In the lab, C5H11NO5 (Cc) at ambient pressure shows a volume of 8.36 Å³/atom (122 K, diffraction). At the r2SCAN+D3(BJ)-ATM level, C5H11NO5 (space group Cc) (pressure: 2 GPa) shows a volume of 7.5 Å³/atom.
At the LDA level, Cu9In2Ge (space group P4/mmm) (+1% biaxial strain in the (110) plane) shows a volume of 12.8 Å³/atom.